{"formula": "Ta4WTi intermetallic", "sg": "No. 123", "xc": "PET-MAD-S 1.6 (machine-learned potential)", "E_form [eV/atom]": -0.01}
{"formula": "SbB3N4", "sg": "No. 115", "xc": "BLYP", "remark": "doubtful: it includes the strain energy of another functional's geometry", "E_form [eV/atom]": -0.42}
{"formula": "Ni2CuAl intermetallic", "sg": "No. 47", "xc": "hybrid DFT (HSE06)", "remark": "doubtful: it includes the strain energy of another functional's geometry", "E_form [eV/atom]": -0.37, "experiment": "Ni2CuAl (alloy, Pm-3m): formation enthalpy -155.6 kJ/mol (high-temperature direct reaction calorimetry)"}
{"formula": "BaCu intermetallic", "sg": "No. 194", "xc": "optB88-vdW", "E_form [eV/atom]": -0.10}
{"formula": "YK2SbTe4", "sg": "No. 10", "xc": "DFT (PBEsol)", "E_form [eV/atom]": -0.95}
{"formula": "HgLi2SiS2Se2", "sg": "No. 5", "xc": "PET-OMAD-S+D3(BJ) (machine-learned potential)", "E_form [eV/atom]": -0.83}
{"formula": "CaIrGe2 (calcium iridium germanide)", "sg": "No. 166", "xc": "DFT (r2SCAN)", "E_form [eV/atom]": -0.57}
{"formula": "CuAl2Se4 (copper aluminum selenide)", "sg": "No. 121", "xc": "PET-OMAD-S (machine-learned potential)", "E_form [eV/atom]": -0.60}
{"formula": "ordered Ba2Si0.75Ge0.25O4", "sg": "No. 6", "xc": "hybrid DFT (HSE06)", "E_form [eV/atom]": -2.95}
{"formula": "SrSn3O4", "sg": "P-62c", "xc": "MACE-MPA-0 (machine-learned potential)", "E_form [eV/atom]": -1.80}
{"formula": "Hf2TiIr9", "sg": "P-3m1", "xc": "DFT (r2SCAN)", "E_form [eV/atom]": -0.85}
{"formula": "HgZn3Se3Te", "sg": "P3m1", "xc": "r2SCAN+rVV10", "E_form [eV/atom]": -0.57}
{"formula": "InAl3Bi4", "sg": "Cm", "xc": "r2SCAN+D4", "E_form [eV/atom]": 0.03}
{"formula": "TaVMoRu", "sg": "F-43m", "xc": "DFT (r2SCAN)", "E_form [eV/atom]": -0.32}
{"formula": "Hf2FeZn3", "sg": "R-3m", "xc": "MACE-MPA-0 (machine-learned potential)", "E_form [eV/atom]": -0.17}
{"formula": "Zr2Ti3WC6", "sg": "P4/mmm", "xc": "DFT (r2SCAN)", "E_form [eV/atom]": -0.80}
{"formula": "Ba2AlNbO6", "sg": "Fm-3m", "xc": "SevenNet-0 (machine-learned potential)", "E_form [eV/atom]": -2.92}
{"formula": "ZrTiCu intermetallic", "sg": "No. 129", "xc": "MACE-MPA-0 (machine-learned potential)", "E_form [eV/atom]": -0.11}
{"formula": "K2HgSe (potassium mercury selenide)", "sg": "No. 225", "xc": "vdW-DF", "E_form [eV/atom]": -1.10}
{"formula": "Eu3InO (europium indium oxide)", "sg": "No. 221", "xc": "hybrid DFT (HSE06)", "E_form [eV/atom]": -1.37}
{"formula": "Rb2IBrF2", "sg": "No. 63", "xc": "hybrid DFT (HSE06)", "E_form [eV/atom]": -1.88}
{"formula": "BaIn2O4 (barium indium oxide)", "sg": "No. 182", "xc": "SevenNet-0 (machine-learned potential)", "E_form [eV/atom]": -1.78}
{"formula": "Cs2BeO2", "sg": "I4/mmm", "xc": "hybrid DFT (HSE06)", "E_form [eV/atom]": -1.74}
{"formula": "LaAg2Ga2 intermetallic", "sg": "No. 139", "xc": "revTPSS", "E_form [eV/atom]": -0.44}
{"formula": "LiH2N", "sg": "P-421m", "xc": "HSE06+D3(BJ)", "E_form [eV/atom]": -0.59, "experiment": "LiH2N (I-4): formation enthalpy -43.5 kcal/mol (298 K)"}
{"formula": "BeCu2", "sg": "I4/mmm", "xc": "SCAN+rVV10", "E_form [eV/atom]": -0.14}
{"formula": "TiTaNb2W4 intermetallic", "sg": "No. 12", "xc": "DFT (PBEsol)", "E_form [eV/atom]": -0.04}
{"formula": "MgHe2TiF6", "sg": "No. 225", "xc": "r2SCAN+D3(BJ)", "E_form [eV/atom]": -3.00}
{"formula": "La2PdCuAl4 intermetallic", "sg": "No. 38", "xc": "r2SCAN+SOC", "E_form [eV/atom]": -0.63}
{"formula": "niobium diselenide", "sg": "No. 194", "xc": "SevenNet-0 (machine-learned potential)", "remark": "doubtful: it includes the strain energy of another functional's geometry", "E_form [eV/atom]": -0.83}
{"formula": "NbRb3Se3Te", "sg": "No. 160", "xc": "hybrid DFT (HSE06)", "E_form [eV/atom]": -1.16}
{"formula": "WTiSi (tungsten titanium silicide)", "sg": "No. 59", "xc": "PET-MAD-S 1.6 (machine-learned potential)", "E_form [eV/atom]": -0.50}